Calculated properties

[r2SCAN meta-GGA] β-RuP4 [P-1]: V/N = 15.6 A^3/atom [experiment: volume 15.44 Å³/atom (diffraction)]
[r²SCAN+rVV10] rhombohedral InGeTe [R-3m]: heat of formation = -0.25 eV/atom
[r2SCAN meta-GGA] 4H-SiC [P63mc]: B0 = 230 GPa [experiment: bulk modulus 220 GPa (4H, 300 K, adiabatic, from measured elastic constants)]
[r²SCAN+rVV10] orthorhombic ZnInON (010) [Pca21]: surface energy = 1.10 J/m²